Computed values

tetragonal GaN [P4_2/mnm, #136], under an applied pressure of 8 GPa / PET-MAD-S 1.6 (machine-learned potential) / isotropic average of the lattice thermal conductivity tensor at room temperature: 135.3 W m-1 K-1 / in-plane (⊥ c) lattice thermal conductivity at room temperature: 120.7 W m-1 K-1 / phonon thermal conductivity along the c-axis at room temperature: 164.6 W m-1 K-1 / κl,avg (300 K, no isotope scattering): 148.2 W m-1 K-1 [experiment: GaN (P63mc): thermal conductivity = 2 W/(cm K) (single crystal, 1e+18 carriers per cm³, in the basal plane, 298 K, n-type, laser flash); GaN (P63mc) at ambient pressure: thermal conductivity = 200 W/(m K) (along c); GaN (phase not stated) at ambient pressure: thermal conductivity = 2.1 W/(cm K) (298 K, high-quality single crystal)]
tetragonal Mg2N2Zn [I4/mmm, #139], +2% uniaxial deformation along [100] / PET-OMAD-S (machine-learned potential) / isotropic average of the lattice thermal conductivity tensor at room temperature: 11.54 W m-1 K-1 / in-plane (⊥ c) lattice thermal conductivity at room temperature: 10.75 W m-1 K-1 / phonon thermal conductivity along the c-axis at room temperature: 13.13 W m-1 K-1 / κl,avg (300 K, no isotope scattering): 12.20 W m-1 K-1
rhombohedral Mg2S3SeZn2 [R3m, #160] / PET-OMAD-S (machine-learned potential) / isotropic average of the lattice thermal conductivity tensor at room temperature: 9.906 W m-1 K-1 / in-plane (⊥ c) lattice thermal conductivity at room temperature: 12.22 W m-1 K-1 / phonon thermal conductivity along the c-axis at room temperature: 5.270 W m-1 K-1 / κl,avg (300 K, no isotope scattering): 10.24 W m-1 K-1
cubic CdTe, ε_biax = +1% in the (110) plane / PET-OMAD-S+D3(BJ) (machine-learned potential) / isotropic average of the lattice thermal conductivity tensor at room temperature: 6.339 W m-1 K-1 / κl,avg (300 K, no isotope scattering): 6.506 W m-1 K-1 [experiment: unstrained CdTe (F-43m): thermal conductivity = 6.28 W/(m K) (lattice part)]
zinc-blende InSb [F-43m], at 3 GPa / PET-OMAD-S+D3(BJ) (machine-learned potential) / isotropic average of the lattice thermal conductivity tensor at room temperature: 8.620 W m-1 K-1 / κl,avg (300 K, no isotope scattering): 8.661 W m-1 K-1 [experiment: InSb (sphalerite, F-43m) at ambient pressure: thermal conductivity = 16 W/(m K) (300 K)]
Mg2Zn3S4Se [R3m] / DFT (PBEsol) (remark: doubtful) / isotropic average of the lattice thermal conductivity tensor at room temperature: 11.19 W m-1 K-1 / phonon thermal conductivity along the c-axis at room temperature: 5.818 W m-1 K-1 / κl,avg (300 K, no isotope scattering): 11.72 W m-1 K-1
hexagonal InS [P-6m2, #187] / PET-OMAD-S+D3(BJ) (machine-learned potential) / isotropic average of the lattice thermal conductivity tensor at room temperature: 8.619 W m-1 K-1 / in-plane (⊥ c) lattice thermal conductivity at room temperature: 12.02 W m-1 K-1 / phonon thermal conductivity along the c-axis at room temperature: 1.812 W m-1 K-1 / κl,avg (300 K, no isotope scattering): 8.689 W m-1 K-1
CdZn3Se4 [Pmm2] / PET-OMat-S+D3(BJ) (machine-learned potential) / isotropic average of the lattice thermal conductivity tensor at room temperature: 7.145 W m-1 K-1 / κl,avg (300 K, no isotope scattering): 7.357 W m-1 K-1
zinc-blende SeZn, -0.5% uniaxial deformation along [110] / DFT (r2SCAN) / isotropic average of the lattice thermal conductivity tensor at room temperature: 18.29 W m-1 K-1 / κl,avg (300 K, no isotope scattering): 19.43 W m-1 K-1 [experiment: unstrained SeZn (F-43m): thermal conductivity = 0.19 W/(cm K) (300 K, lattice part)]
tetragonal S2Sn [I-42d, #122] / DFT (r2SCAN) / isotropic average of the lattice thermal conductivity tensor at room temperature: 2.309 W m-1 K-1 / in-plane (⊥ c) lattice thermal conductivity at room temperature: 1.862 W m-1 K-1 / phonon thermal conductivity along the c-axis at room temperature: 3.203 W m-1 K-1 / κl,avg (300 K, no isotope scattering): 2.342 W m-1 K-1 [experiment: S2Sn (P-3m1): thermal conductivity = 3.45 W/(m K) (nanostructure, 16 nm, in the basal plane, 295 K, microfabricated thermoelectric measurement platform)]
trigonal GeSi2 [P-3m1, #164], ε_biax = -3% in the (0001) plane / PET-OMat-S (machine-learned potential) / isotropic average of the lattice thermal conductivity tensor at room temperature: 67.61 W m-1 K-1 / in-plane (⊥ c) lattice thermal conductivity at room temperature: 74.40 W m-1 K-1 / phonon thermal conductivity along the c-axis at room temperature: 54.03 W m-1 K-1 / κl,avg (300 K, no isotope scattering): 77.65 W m-1 K-1
rhombohedral AlB2GaN4 [R3m, #160], ε_biax = -0.5% in the (0001) plane / PET-OMAD-S (machine-learned potential) / isotropic average of the lattice thermal conductivity tensor at room temperature: 43.86 W m-1 K-1 / in-plane (⊥ c) lattice thermal conductivity at room temperature: 54.69 W m-1 K-1 / κl,avg (300 K, no isotope scattering): 45.98 W m-1 K-1
2H-Se2W [P6_3/mmc, #194], under an applied pressure of 0.5 GPa / PET-OMat-S+D3(BJ) (machine-learned potential) / isotropic average of the lattice thermal conductivity tensor at room temperature: 34.77 W m-1 K-1 / in-plane (⊥ c) lattice thermal conductivity at room temperature: 50.48 W m-1 K-1 / phonon thermal conductivity along the c-axis at room temperature: 3.357 W m-1 K-1 / κl,avg (300 K, no isotope scattering): 38.01 W m-1 K-1 [experiment: Se2W (P63/mmc) at ambient pressure: thermal conductivity = 2.45 W/(m K) (along c, 295 K, time-domain thermoreflectance), thermal conductivity = 40 W/(m K) (in the basal plane, 295 K, time-domain thermoreflectance)]
orthorhombic CdMg2Se3 [Cmc2_1, #36] / DFT (PBEsol) / isotropic average of the lattice thermal conductivity tensor at room temperature: 4.681 W m-1 K-1 / κl,avg (300 K, no isotope scattering): 4.802 W m-1 K-1
cubic Cd4OS3 [P-43m, #215] / DFT (r2SCAN) / isotropic average of the lattice thermal conductivity tensor at room temperature: 7.114 W m-1 K-1 / κl,avg (300 K, no isotope scattering): 7.320 W m-1 K-1
cubic Al4N3P [P-43m, #215] / DFT (r2SCAN) (remark: doubtful) / isotropic average of the lattice thermal conductivity tensor at room temperature: 69.62 W m-1 K-1 / κl,avg (300 K, no isotope scattering): 69.64 W m-1 K-1
t-O2Zr / DFT (r2SCAN) / isotropic average of the lattice thermal conductivity tensor at room temperature: 5.316 W m-1 K-1 / in-plane (⊥ c) lattice thermal conductivity at room temperature: 5.865 W m-1 K-1 / phonon thermal conductivity along the c-axis at room temperature: 4.217 W m-1 K-1 / κl,avg (300 K, no isotope scattering): 5.333 W m-1 K-1 [experiment: thermal conductivity = 3 W/(m K) (tetragonal, ceramic, yttria-stabilised (Y-TZP)), thermal conductivity = 2.5 W/(m K) (tetragonal, ceramic, 293 K, Y2O3-stabilised (Y-TZP))]
trigonal HfS4Sn [P-3m1, #164] / PET-OMAD-S+D3(BJ) (machine-learned potential) / isotropic average of the lattice thermal conductivity tensor at room temperature: 9.646 W m-1 K-1 / in-plane (⊥ c) lattice thermal conductivity at room temperature: 13.48 W m-1 K-1 / phonon thermal conductivity along the c-axis at room temperature: 1.975 W m-1 K-1 / κl,avg (300 K, no isotope scattering): 9.877 W m-1 K-1
LiTiRhGe [F-43m] / DFT (PBEsol) (remark: doubtful: two programs disagree under PBEsol) / isotropic average of the lattice thermal conductivity tensor at room temperature: 20.35 W m-1 K-1 / κl,avg (300 K, no isotope scattering): 21.57 W m-1 K-1
NiAs-type MgSe [P6_3/mmc, #194] / PET-MAD-S 1.6 (machine-learned potential) / isotropic average of the lattice thermal conductivity tensor at room temperature: 5.469 W m-1 K-1 / in-plane (⊥ c) lattice thermal conductivity at room temperature: 4.851 W m-1 K-1 / phonon thermal conductivity along the c-axis at room temperature: 6.706 W m-1 K-1 / κl,avg (300 K, no isotope scattering): 5.659 W m-1 K-1
hexagonal AsBeNa [P6_3/mmc, #194] / DFT (PBEsol) (remark: doubtful: two programs disagree under PBEsol) / isotropic average of the lattice thermal conductivity tensor at room temperature: 10.40 W m-1 K-1 / in-plane (⊥ c) lattice thermal conductivity at room temperature: 14.34 W m-1 K-1 / phonon thermal conductivity along the c-axis at room temperature: 2.529 W m-1 K-1 / κl,avg (300 K, no isotope scattering): 10.40 W m-1 K-1
monoclinic Li3O4Ta [C2/m, #12], ε_biax = -2% in the (001) plane / DFT (r2SCAN) / isotropic average of the lattice thermal conductivity tensor at room temperature: 9.306 W m-1 K-1 / κl,avg (300 K, no isotope scattering): 9.344 W m-1 K-1
2H-SZn, [0001], [11-20] shear strain component = +2.25% / DFT (r2SCAN) / isotropic average of the lattice thermal conductivity tensor at room temperature: 33.92 W m-1 K-1 / in-plane (⊥ c) lattice thermal conductivity at room temperature: 33.32 W m-1 K-1 / phonon thermal conductivity along the c-axis at room temperature: 35.13 W m-1 K-1 / κl,avg (300 K, no isotope scattering): 37.42 W m-1 K-1 [experiment: unstrained SZn (wurtzite, P63mc): thermal conductivity = 27 W/(m K) (in the basal plane); unstrained SZn (zincblende, F-43m): thermal conductivity = 0.26 W/(cm K), or 26 W/(m K) (300 K), thermal conductivity = 26.4 W/(m K) (273 K, natural mineral)]
wurtzite AsGa [P6_3mc, #186] / DFT (PBEsol) / isotropic average of the lattice thermal conductivity tensor at room temperature: 33.33 W m-1 K-1 / in-plane (⊥ c) lattice thermal conductivity at room temperature: 33.31 W m-1 K-1 / phonon thermal conductivity along the c-axis at room temperature: 33.35 W m-1 K-1 / κl,avg (300 K, no isotope scattering): 33.91 W m-1 K-1 [experiment: AsGa (F-43m): thermal conductivity = 0.46 W/(cm K) (high resistivity)]